Computed values

compound; symmetry; system; theory; remark; result; experiment
rhombohedral ordered Mg0.5Hg0.5Te; R3m, No. 160; -; SevenNet-l3i5 (machine-learned potential); -; cell volume per atom 36 A^3/atom; -
cubic Ag2VNbO6; Fm-3m, No. 225; fixed Na2VNbO6 cell; WC; -; computed lowest direct bandgap 0.371 eV; -
cubic WO3; Pm-3m, No. 221; ε_biax = +3% in the (001) plane; PBEsol; -; computed lowest direct bandgap 1.408 eV; unstrained WO3 (P21/c): smallest direct gap 3.5 eV (direct optical gap, photoelectrochemical)
orthorhombic W2AgPt; Pmm2, No. 25; -; r2SCAN; -; cell volume per atom 16 A^3/atom; -
B2 AuY; -; -; MACE-MPA-0 (machine-learned potential); -; bulk elastic modulus 83 GPa; -
rock-salt HfN; -; -; r2SCAN; -; cell volume per atom 11 A^3/atom; volume 11.53 Å³/atom (diffraction)
tetragonal Al3SbAs2; I-4m2, No. 119; -; HSE06@PBE; -; computed E_gap 1.8 eV; -
orthorhombic TiSn3O8; Pmmm, No. 47; -; LDA; doubtful: it includes the strain energy of another functional's geometry; formation energy from the elements -2.2 eV atom⁻¹; -
trigonal ordered ScIn0.5Ga0.5O3; P-3m1, No. 164; -; r2SCANh; -; computed E_gap 3.3 eV; -
monoclinic InGaAlP3; Cm, No. 8; ε_biax = -0.75% in the (100) plane; PBE; -; computed lowest direct bandgap 1.505 eV; -
orthorhombic InOF; Fddd, No. 70; ε_biax = +1.5% in the (010) plane; PBE; -; "E_strain 2.281 meV atom⁻¹; mean in-plane stress σ_∥ (positive = tensile) 2.714 GPa"; -
rock-salt AgBr; Fm-3m; +1% biaxial strain in the (111) plane, other dimensions held; PW91; -; lowest optical-branch frequency at the BZ center (negative for an imaginary mode) 62.90 cm-1; -